Calculations on tetragonal scheelite BVO with DFT (PBEsol) yield a calculated maximum gap around the Fermi energy of 2.057 eV and a calculated HOMO-LUMO gap of 2.057 eV.

With DFT (PBEsol), we obtain for neutral hydrogen at an interstitial site (Hᵢ) in hafnium germanate (HfGeO₄) (space group Cmmm, no. 65) (24 atoms per supercell) a maximum atomic displacement in the host lattice of 0.230 Å.

Calculations on the B31 nickel monosilicide (100) surface (7.6 Å thick) with SevenNet-l3i5 (machine-learned potential) yield an E_surf of 1.90 J m-2.

Calculations on Pr₂InGe₂ (space group P4/mbm, no. 127) with MACE-MPA-0 (machine-learned potential) yield a formation enthalpy of -0.74 eV atom⁻¹.

Calculations on WMoSTeSe2 (space group Pm) with PBE+D3(BJ) yield a mean interatomic distance between selenium and its 3 nearest neighbouring atoms of 2.536 Å and a mean interatomic distance between tellurium and its 3 nearest neighbouring atoms of 2.711 Å.

Calculations on a film with its surfaces parallel to the (110) planes of HfSnS₄ (around 8 Å thick, {100} surface in the parent cubic setting, substitutional O on the outermost S sites) with HSE06@PBE yield an electron affinity of 4.84 eV.

Calculations on Si substituting for Sb (3-fold site) in Sb2SSeI2 (space group Pmn21) (1 in 8) with PBE+D3(BJ) yield a net spin magnetisation per cell of 1 μ_B and a largest local magnetic moment (spin contribution) of 0.222 μ_B.

Calculations on the TiRuTe (110) surface (space group F4̄3m, no. 216) (6.4 Å thick) with DFT (PBEsol) yield an E_surf of 1.52 J m-2.

With MACE-MPA-0 (machine-learned potential), we obtain for Pb₂Cd₂Se₃S (space group I4/mmm, no. 139) a Debye characteristic temperature from elastic data of 203.1 K.

Calculations on a neutral selenium-on-molybdenum antisite (Se_Mo) in WMoSe₄ (space group P3̄m1, no. 164) (36-atom cell, μi = μi(pure element)) with DFT (PBE) (remark: doubtful: it includes the strain energy of another functional's geometry) yield an energy of formation of 5.17 eV.

Calculations on the (100) surface plane of anhydrite (calcium sulphate) (space group Cmcm, no. 63) (7.0 Å thick) with r2SCAN meta-GGA yield an E_surf of 0.34 J m-2.

Calculations on a neutral titanium-on-silicon antisite (Ti_Si) (site 1 of 2) in HfTiSi₂O₈ (space group I4̄m2, no. 119) (36-atom cell, μi = μi(pure element)) with DFT (PBEsol) yield an energy of formation of 0.06 eV.

Calculations on the Si₃CGe₂ (100) surface (space group Imm2, no. 44) (5.4 Å thick) with DFT (PBE) (remark: doubtful: it includes the strain energy of another functional's geometry) yield an E_surf of 1.05 J m-2.

Calculations on aluminium tantalate (AlTaO₄) (space group I4₁md, no. 109) with DFT (PBEsol) yield a static dielectric constant of 29.8.

With r2SCAN meta-GGA, we obtain for cesium hexafluoroplatinate(IV) (Cs₂PtF₆) (space group Fm3̄m, no. 225) a formation enthalpy of -2.41 eV atom⁻¹.

With DFT (PBEsol), we obtain for nickel incorporated on the iron sublattice (Ni_Fe) in Co₂FeSi (space group Fm3̄m, no. 225) (sublattice concentration 1/8) a lattice parameter along the a axis of 5.540 Å, a ⟨d⟩ from the doped site to its 8 NNs of 2.448 Å and a change in average atomic volume of -0.458 %.

Calculations on BaSr₃Al₂Nb₂O₁₂ (space group I4mm, no. 107) with SevenNet-l3i5 (machine-learned potential) yield a highest Γ-point phonon frequency of the simulation cell of 880.3 1/cm.

Calculations on titanium monoselenide (TiSe) (space group Pnma, no. 62) with DFT (PBEsol) yield a lattice parameter along the a axis of 6.397 Å, a unit-cell edge length b of 3.410 Å, a c-axis lattice parameter of 6.174 Å, a mass density of 6.256 g cm⁻³, a ⟨dNN⟩ of 2.511 Å and a minimum distance between any two atoms of 2.511 Å. Experimentally, TiSe (Pnma) has a = 6.462, b = 3.494, c = 6.222 Å (X-ray diffraction, on the paper's own axes).

Calculations on sulfur incorporated on the phosphorus sublattice (S_P) in Ga₂NP (space group P3m1, no. 156) (25% S doping, -4.5% biaxial strain in the (0001) plane) with revPBE yield a DOS within ~0.4 eV of EF of 0.143 states/eV per atom.

With MACE-MPA-0 (machine-learned potential), we obtain for the orthorhombic platinum monogermanide (100) surface (5.7 Å thick) an E_surf of 1.18 J m-2.

With DFT (PBE), we obtain for the beta-iron monoboride (001) surface (space group Pnma, no. 62) (4.0 Å thick) a workfunction of 4.72 eV. Experiment gives FeB (Pnma) a work function of 3.6 eV.

Calculations on W substituting for Mo (site 2 of 2) in TaMoN2 (space group P3m1) (1 in 8) with DFT (PBE) yield a DOS within ~0.4 eV of EF of 0.312 states/eV per atom.

With DFT (PBEsol), we obtain for the In₂AlN₃ (100) surface (space group Cmc2₁, no. 36) (15.3 Å thick) a calculated bandgap energy of 0.86 eV.

Calculations on bromine incorporated on the sulfur sublattice (Br_S) in In₄Te₂SeS (space group P3m1, no. 156) (sublattice concentration 1/4) with PBE+D3(BJ) yield a calculated HOMO-LUMO gap of 0.000 eV.